DFT results

## Ga2NI in P-6m2
r2SCAN+rVV10 results
formation energy per atom: -0.02 eV atom⁻¹

## WSiC2 in R3m, +0.75% axial strain in the [0001] direction
PBEsol results
a-axis lattice constant: 3.084 Å
unit-cell parameter c: 16.87 Å
D_calc: 8.457 g/cc
average distance from each atom to its closest neighbor: 1.930 Å
minimum first-shell distance around W: 2.025 Å
maximum distance from W to its first-shell neighbors: 2.137 Å

## Al4P2BiSb in Pmm2
PBEsol results
formation energy per atom: -0.20 eV atom⁻¹

## CuPt-ordered In0.5Ga0.5Sb, +2.4% biaxial strain parallel to (0001), zero out-of-plane strain
PBE results
remark: without LO-TO splitting
ω_max(Γ): 185 cm-1

## 4H-ZnS in P6_3mc, (0001) biaxial strain, ε = +1.5%
Stillinger-Weber (force field) results
volume: 20.0 Å^3/atom
expt.: unstrained ZnS (4-layer polytype, P63mc): volume = 19.81 Å³/atom (diffraction)

## Sb2S3 in R-3m, (0001) biaxial strain, ε = +0.75%
r2SCAN+D4 results
calculated smallest valence-to-conduction band gap at the same k-point: 0.563 eV
expt.: unstrained Sb2S3 (Pnma): smallest direct gap = 1.72 eV (single crystal, direct, optical absorption)

## FeNi2O3 in P-3m1
PBEsol results
remark: not the ground state
maximum local spin moment: 3.494 μ_B

## ordered PdGe0.5Si0.5 in Pmn2_1, -0.75% axial strain in the [001] direction
SevenNet-0 (machine-learned potential) results
volume: 15.7 Å^3/atom

## CuZn3O4 (copper zinc oxide) in P3m1
MACE-MPA-0 (machine-learned potential) results
volume: 12.3 Å^3/atom

## TaRuO4 in Pmn21
PBEsol results
volume: 11.1 Å^3/atom

## WZ AlAs
PW91 results
calculated band gap: 1.71 eV
expt.: AlAs (zincblende, F-43m): band gap = 2.15 eV (300 K, indirect)

## GeSiS2Se2 in C2, +1% axial strain in the [001] direction
PET-OMat-S (machine-learned potential) results
total energy per atom referenced to zero strain: 0.206 meV atom⁻¹
uniaxial stress (+ tensile, − compressive): 0.248 GPa

## Sr2NiTeO6 in P4/mbm
PBE results
D_calc: 5.822 g/cc
average distance from each atom to its closest neighbor: 2.080 Å
a-axis lattice constant: 5.445 Å
unit-cell parameter c: 8.801 Å
expt.: Sr2NiTeO6 (monoclinic distorted perovskite, C2/m): density = 6.15 g/cm³ (X-ray density, X-ray diffraction)

## hcp Fe, (10-10) biaxial strain, ε = +2.25%
r2SCAN results
remark: doubtful
density of states within about 0.2 eV of the Fermi energy: 1.255 states/eV per atom
average electron speed at the Fermi level: 3.633 10⁵ m/s
total energy per atom referenced to zero strain: 19.42 meV atom⁻¹
average of the two in-plane principal stresses (tension taken as positive): 13.63 GPa

## TiAl in P4/nmm, -1% uniaxial strain along [100]
MEAM (force field) results
total energy per atom referenced to zero strain: 0.749 meV atom⁻¹
uniaxial stress (+ tensile, − compressive): -1.442 GPa

## TaNb2N3 (tantalum niobium nitride) in Cmcm, ordering with Cmcm symmetry, 33% of pairs unlike
PBE results
formation energy per atom: -1.12 eV atom⁻¹